Computed values

At the r²SCAN50 level, Cd3Hg2S4Te in Imm2, #44 (under 4 GPa pressure) shows a calculated energy band gap of 3.15 eV. At the HSE06 level, CaAl2C2 in P-3m1, #164 ((0001) plane strained biaxially by -3.6%, remaining dimensions unchanged) shows a calculated energy band gap of 1.60 eV. According to HSE06, CuAuMg6Zn4 in Imm2, #44 has a calculated energy band gap of 0.00 eV. According to HSE06, ZrTiW in Imma, #74 has a calculated energy band gap of 0.00 eV. At the HSEsol level, B2CSe in I-42d, #122 shows a calculated energy band gap of 1.50 eV. At the HSE06 level, TaW5 in Cmmm, #65 shows a calculated energy band gap of 0.00 eV. At the HSE06+D3(BJ) level, HfSnPtSe6 in R3, #146 (under 4.5 GPa pressure) shows a calculated energy band gap of 0.57 eV. At the PBEsol level, AgCuAsO4 in I-4, #82 ([100]–[001] shear strain: +1.5%) shows a calculated energy band gap of 0.00 eV. According to PBE0, Hf5SnSe12 in F222, #22 (remark: doubtful) has a calculated energy band gap of 1.49 eV. At the HSE06 level, Si3GeC6 in Cm, #8 (+0.75% (100) biaxial strain) shows a calculated energy band gap of 1.47 eV. According to PBEsol, Hg4SSe3 in P3m1, #156 (with the lattice vectors of Cd4SSe3) has a calculated energy band gap of 0.00 eV. At the OFR2 level, zircon lutetium vanadate shows a calculated energy band gap of 3.10 eV. In the lab, it shows an optical gap of 3.76 eV (at an unstated temperature, by optical absorption, on a single crystal).